6H-BaRuO3 (P63/mmc): calculated and measured properties

Lattice constant c. Calculations give 14.01 Å with r2SCAN. Experiment gives 14.05 Å (6H perovskite), 14.057 Å (6-layer polytype, synchrotron X-ray powder diffraction) and 14 Å (6H, ceramic).

Lattice constant a. Calculations give 5.72 Å with r2SCAN. Experiment gives 5.716 Å (6-layer polytype, synchrotron X-ray powder diffraction), 5.713 Å (6-layer polytype, diffraction) and 5.71 Å (6H, ceramic).